First-principles data

PET-OMat-S+D3(BJ) (machine-learned potential) gives Cu2GaInSe4 (space group I-4) (remark: without LO-TO splitting) a highest zone-center phonon frequency of 233 cm-1. Stillinger-Weber (force field) predicts that CdHg3S5Zn (space group R3m) has a shear modulus (Hill average) of 29.57 GPa, a Young's modulus (Hill average) of 78.36 GPa, an elastic constant C11 of 117.9 GPa, an elastic constant C12 of 53.37 GPa, an elastic constant C13 of 51.39 GPa and an elastic constant C33 of 122.6 GPa. HSE06 predicts that AsGaIn3P3 (space group Pm) (-1.5% biaxial strain in the (001) plane) (remark: without LO-TO splitting) has a highest zone-center phonon frequency of 358 cm-1. HSE06 gives InGaB2P3Sb (space group Cm) a computed band gap of 0.00 eV. PET-OMat-S (machine-learned potential) predicts that α-tin monosulfide has a lowest optical phonon at the zone centre (negative if imaginary) of 29.68 cm⁻¹, a mean lattice thermal conductivity at 300 K of 1.691 W/(m K) and a mean lattice thermal conductivity at 300 K with a single isotope of each element of 1.717 W/(m K). In experiments on it, the thermal conductivity is 1.918 W/(m K) (polycrystal, 99% dense, 323 K, total conductivity from thermal diffusivity). PET-OMAD-S (machine-learned potential) predicts that BBi3In2 (space group Cm) (remark: without LO-TO splitting) has a highest zone-center phonon frequency of 490 cm-1. LDA gives CuSnY (space group P63mc) (remark: without LO-TO splitting) a highest zone-center phonon frequency of 202 cm-1. rVV10 predicts that titanium monoselenide (space group P-6m2) has a volume of 17.8 Å³/atom. Measurements on TiSe (P63/mmc) find a volume of 17.06 Å³/atom (diffraction). PBEsol gives Ga3Hf (space group Fmmm) a computed band gap of 0.00 eV. HSE06 gives Ni3Pb (space group Pm-3m) (on the lattice of Pt3Pb) a net magnetic moment of 0.50 μB/atom. r2SCAN predicts that In5La2Rh4Zn (space group Cmmm) (remark: doubtful) has a density of states within about 0.4 eV of the Fermi level of 0.622 states/eV per atom. r2SCAN gives Mg4O3Te5 (space group R3) a mean electron effective mass of 0.66 m_e. PBEsol predicts that ordered Mg0.25Hg0.75O (space group Cmcm) has a volume of 15.9 Å³/atom. PBEsol gives CsO8ScW2 (space group P-3m1) a computed smallest direct gap of 4.169 eV. PBE0 gives As5BGa4 (space group R3m) (-1% uniaxial strain along [11-20]) a volume of 20.9 Å³/atom. BEEF-vdW predicts that CdCu2O4Si (space group C2/m) has a computed smallest direct gap of 1.159 eV. TM gives Al2GaN4Sc (space group P2/m) (on the lattice of ScInAl2N4) a computed band gap of 1.23 eV. r2SCAN gives Nb7V (space group I4/mmm) a density of states within about 0.2 eV of the Fermi level of 1.505 states/eV per atom. HSEsol gives lithium oxide (space group P42/mnm) a computed smallest direct gap of 5.064 eV. LDA predicts that PbMgSSe (space group C2/m) has a hole mass (harmonic mean over directions) of 0.570 m_e. LDA predicts that Hg2PbSeTe2 (space group P3m1) has a computed band gap of 0.00 eV. r2SCAN predicts that NiPt7 (space group Fm-3m) (remark: doubtful) has a net magnetic moment of 0.43 μB/atom. PET-OMAD-S (machine-learned potential) predicts that SnGeSeTe (space group R3m) has a volume of 26.3 Å³/atom. MS-PBEl predicts that LaMgPt (space group P4/nmm) has a density of states within about 0.2 eV of the Fermi level of 0.660 states/eV per atom.